DFT results

SrNbO3 in Fd-3m, #227; r2SCAN; volume 14.8 Å³ per atom [experimental value: SrNbO3 (Pnma): volume 13.07 Å³/atom (diffraction)]
Ba2GaTaO6 in R-3m, #166; r2SCAN; volume 13.9 Å³ per atom
MoSbTe2 in P-3m1, #164; r2SCAN+D4; volume 27.6 Å³ per atom
strontium nickel molybdate (Sr2NiMoO6) in I4/m, #87; r2SCAN+rVV10; volume 12.0 Å³ per atom [experimental value: volume 12.16 Å³/atom (diffraction)]